DFT results

marcasite-type ruthenium dinitride | PET-OMAD-S (machine-learned potential) | volume: 9 Å³/atom
TaNbSi₄ (Cm, #8) | DFT (PBEsol) | volume: 16 Å³/atom
Co₃AsTe₄ (I-42m, #121) | DFT (r2SCAN) (remark: doubtful: the run may have ended in a false, metastable or unconverged electronic or spin state) | volume: 28 Å³/atom
NiAl₂ (Fm-3m, #225) | vdW-DF | volume: 16 Å³/atom
Ga₅N₃PAs (Imm2, #44) | DFT (PBEsol) | volume: 15 Å³/atom
Na₃CdH₅ (I4/mcm, #140) | DFT (r2SCAN) | volume: 14 Å³/atom
magnesium cyanamide (R-3m, #166), [0001] axis strained uniaxially by +1% | DFT (r2SCAN) | volume: 11 Å³/atom
MgCd₂Zn₄O₇ (Cm, #8), -0.5% isotropic strain within the (001) plane | PBE0 | volume: 11 Å³/atom
ZnCd₃Te₄ (P-43m, #215) | bond-order (force field) | volume: 32 Å³/atom
cotunnite hafnium dioxide | PET-OMat-S (machine-learned potential) | volume: 10 Å³/atom; vs observed: HfO2 (P21/c): volume = 11.53 Å³/atom (diffraction)
Pd₄InGaAl₄ (C2/m, #12) | r2SCAN+SOC | volume: 17 Å³/atom
CsGeSb (P3m1, #156) | DFT (r2SCAN) | volume: 36 Å³/atom
Sr₆ZrO₈ (Fm-3m, #225) | rigid-ion Morse (force field) | volume: 18 Å³/atom
RbK₃Na₂P₂ (P3m1, #156) | r2SCAN-L | volume: 31 Å³/atom
MgCdGe2As4 (I-4), -1% uniaxial strain along [100] | PET-OMat-S (machine-learned potential) | volume: 26 Å³/atom
Y₄Se₅S (P-1, #2) | DFT (PBEsol) | volume: 27 Å³/atom